Calculations on NiPtCoMn (Pmmm, #47) (-2.25% (100) biaxial strain) with DFT-PBE yield a magnetic moment per atom of 1.09 μB per atom.

With DFT-PBEsol, we obtain for InHgO2 (R-3m, #166) a ρ of 9.105 g cm⁻³, an average nearest-neighbour interatomic distance of 2.215 Å, a unit-cell parameter a of 3.287 Å, a c-axis lattice parameter of 20.32 Å and an average Hg-site bond length (2 nearest neighbors) of 2.298 Å.

With RPBE, we obtain for Ga2InAlO6 (P-3m1, #164) (remark: doubtful: it includes the strain energy of another functional's geometry) a ΔHf of -1.70 eV atom⁻¹.

With CHGNet 0.3.0 (machine-learned potential), we obtain for ZnCdTe2 (P-4m2, #115) (remark: without LO-TO splitting) a highest optical phonon frequency at Γ of 127 cm^-1.

Calculations on WSnO5 (Pm, #6) with DFT-PBEsol yield a unit-cell parameter a of 3.793 Å, a lattice parameter b of 3.767 Å, a c-axis lattice parameter of 6.724 Å, a ρ of 6.683 g cm⁻³, an average nearest-neighbour interatomic distance of 1.887 Å and a conventional unit cell angle β of 98.36 °.

Calculations on MgZnSe2 (P3m1) (+1% uniaxial strain along [1-100]) with DFT-PBE yield a low-frequency dielectric constant of 9.1.

Calculations on Al4P3As (Pm, #6) with DFT-PBEsol (remark: doubtful) yield a reciprocal of the direction-averaged inverse hole effective mass of 0.331 m₀.

With vdW-DF-cx, we obtain for ZrSi5N8 (I-4, #82) a computed band gap Eg of 3.26 eV.

Calculations on rocksalt rubidium hydride (+0.75% (001) biaxial strain) with vdW-DF-cx yield a lowest zone-center optical phonon frequency (negative if imaginary) of 409.0 cm^-1.

With DFT-PBE, we obtain for Zr2Mg3O7 (I4/mmm, #139) a reciprocal of the direction-averaged inverse hole effective mass of 1.942 m₀.

Calculations on MoSc2N2O2 (P-6m2, #187) (lattice parameters set to Y2MoN2O2 values) with DFT-PBEsol yield an electronic DOS in a window of about ±0.2 eV centered on the Fermi energy of 0.268 states/eV per atom.

Calculations on MnP-type iron arsenide (Pnma, #62) (+1.5% (001) biaxial strain) with DFT-PBEsol yield an average volume per atom of 13.1 Å3/atom. In experiments on unstrained FeAs (Pnma), the volume is 13.81 Å³/atom (diffraction).